{"formula": "Ru3CoPtNi", "sg": "P4mm", "case": "on the lattice of Fe3CoPtNi", "xc": "GGA-PBEsol", "magnetic moment per atom [Bohr magnetons per atom]": 0.22}
{"formula": "HfFe2In", "sg": "P4/mmm", "xc": "DFT-LDA", "magnetic moment per atom [Bohr magnetons per atom]": 0.22}
{"formula": "Ni5Mn3", "sg": "I4/mmm", "xc": "r2SCAN meta-GGA", "magnetic moment per atom [Bohr magnetons per atom]": 1.86}
{"formula": "CdF6MnPb", "sg": "P312", "xc": "GGA-PBEsol", "magnetic moment per atom [Bohr magnetons per atom]": 0.56}
{"formula": "Co7Pt", "sg": "P-6m2", "xc": "r2SCAN meta-GGA", "magnetic moment per atom [Bohr magnetons per atom]": 1.62}
{"formula": "Ni2In-type FeGeMn", "sg": "P63/mmc", "xc": "BEEF-vdW", "magnetic moment per atom [Bohr magnetons per atom]": 1.43}
{"formula": "Hf2IrMn3", "sg": "R-3m", "case": "120° magnetic order", "xc": "DFT-LDA", "magnetic moment per atom [Bohr magnetons per atom]": 0.00}
{"formula": "Ge2Pt2U", "sg": "P4/nmm", "xc": "DFT-LDA", "magnetic moment per atom [Bohr magnetons per atom]": 0.41}
{"formula": "Co6Ir", "sg": "R-3m", "xc": "GGA-PBEsol", "magnetic moment per atom [Bohr magnetons per atom]": 1.42}
{"formula": "MnTiSb2", "sg": "P-3m1", "case": "spins parallel", "xc": "HSE06 hybrid DFT", "magnetic moment per atom [Bohr magnetons per atom]": 1.12}
{"formula": "La2NiO4", "sg": "I4/mmm", "xc": "HISS", "magnetic moment per atom [Bohr magnetons per atom]": 0.00}
{"formula": "O2Pu2Te", "sg": "P-3m1", "xc": "r2SCAN meta-GGA", "magnetic moment per atom [Bohr magnetons per atom]": 2.00}
{"formula": "Cu2FeSiS4", "sg": "Pmn21", "case": "spins up-down-up-down", "xc": "TM", "magnetic moment per atom [Bohr magnetons per atom]": 0.00}
{"formula": "AlCo2Mo", "sg": "Fm-3m", "case": "up-up-down-down spin configuration", "xc": "r2SCAN meta-GGA", "magnetic moment per atom [Bohr magnetons per atom]": 0.00}
{"formula": "BCeIr3", "sg": "Pm-3m", "case": "-2.4% isotropic strain within the (001) plane", "xc": "r2SCAN meta-GGA", "magnetic moment per atom [Bohr magnetons per atom]": 0.04}
{"formula": "Co2Pd3RuSi3", "sg": "Amm2", "xc": "LAK", "magnetic moment per atom [Bohr magnetons per atom]": 0.41}
{"formula": "AlB2Fe2 MAB phase", "case": "+1.2% [100] uniaxial strain", "xc": "GGA-PBEsol", "magnetic moment per atom [Bohr magnetons per atom]": 0.47, "experiment": "unstrained AlB2Fe2 (Cmmm): saturation moment per atom 0.48 μB (2 K, saturation magnetisation)"}
{"formula": "Fe6GaGe", "sg": "P-6m2", "case": "-2% isotropic strain within the (0001) plane", "xc": "WC", "magnetic moment per atom [Bohr magnetons per atom]": 1.59}
{"formula": "AlCoMn2", "sg": "F-43m", "case": "-0.75% isotropic strain within the (110) plane", "xc": "GGA-PBEsol", "remark": "doubtful", "magnetic moment per atom [Bohr magnetons per atom]": 0.50, "experiment": "unstrained AlCoMn2 (F-43m): saturation moment per atom 0.515 μB (polycrystal, 5 K, SQUID VSM magnetisation)"}
{"formula": "C36H22Br3N10", "sg": "P-1", "xc": "r²SCAN+D4", "magnetic moment per atom [Bohr magnetons per atom]": 0.01}
{"formula": "Te3Ti", "sg": "P4/mmm", "case": "using the SnTe3 cell parameters", "xc": "SCAN+rVV10", "remark": "doubtful", "magnetic moment per atom [Bohr magnetons per atom]": 0.49}
{"formula": "NbReS3Se", "sg": "P3m1", "xc": "vdW-DF", "magnetic moment per atom [Bohr magnetons per atom]": 0.12}
{"formula": "GaIr4Mn3", "sg": "Pmmm", "xc": "TASK", "magnetic moment per atom [Bohr magnetons per atom]": 1.44}
{"formula": "CoCu", "sg": "P-3m1", "case": "at a pressure of 5 GPa", "xc": "rSCAN", "magnetic moment per atom [Bohr magnetons per atom]": 0.89}